Computed values

CsO in Cmce, (110) face, 15.9-Å-thick slab | DFT (LDA) | calculated electronic band gap 1.07 eV
CoGe2, (100)-oriented film, t ≈ 7 Å, outermost Co atoms replaced with Ni | HISS+SOC | calculated electronic band gap 0.00 eV
Y6AsSb5 in C2/m | HISS | calculated electronic band gap 0.00 eV
NbSn2S4Se2 in C2/m, atomically thin sheet, layer count 2 | optB88-vdW | calculated electronic band gap 0.00 eV
WN2 in Fm-3m | SCAN | calculated electronic band gap 0.00 eV
Cu6Al in R-3m | r²SCAN+D3(BJ)-ATM | calculated electronic band gap 0.00 eV
Nb2IrCo3 in P63/mmc, (10-10) face, 12.3-Å-thick slab | DFT-HSE06 | calculated electronic band gap 0.00 eV
β-NaFeO2-type MgSnN2, (100) face, 11.8-Å-thick slab | HISS | calculated electronic band gap 1.81 eV [experimental value: bulk MgSnN2 (alloy, Fm-3m): band gap = 2.3 eV]
RhCu3Ga3 in P63/m, (0001) face, 8.2-Å-thick slab | DFT-r2SCAN | calculated electronic band gap 0.00 eV
Pd2Au3In8 in Cmmm | DFT-HSE06 | calculated electronic band gap 0.00 eV
ScPdAu4, (010)-oriented film, about 9 Å thick, orientation given in the ordered crystal's axes, with silver in place of the outermost gold | DFT-HSE06 | calculated electronic band gap 0.00 eV
IrCo2Ni, (11-20)-oriented film, t ≈ 8 Å, outermost Co atoms replaced with Pt | DFT-r2SCAN | calculated electronic band gap 0.00 eV
BaIr2Sn2 in P4/nmm, (100) surface, 4.5 Å film | DFT-HSE06 | calculated electronic band gap 0.00 eV
AgGaSe2 in P-4m2 | evGW@r²SCAN | calculated electronic band gap 0.86 eV [experimental value: AgGaSe2 (I-42d): band gap = 1.83 eV]
LiAuH2 in R-3m | rSCAN | calculated electronic band gap 0.77 eV
Ca3Pd2Ag in P4/mmm, (110) face, 10.0-Å-thick slab | HISS | calculated electronic band gap 0.00 eV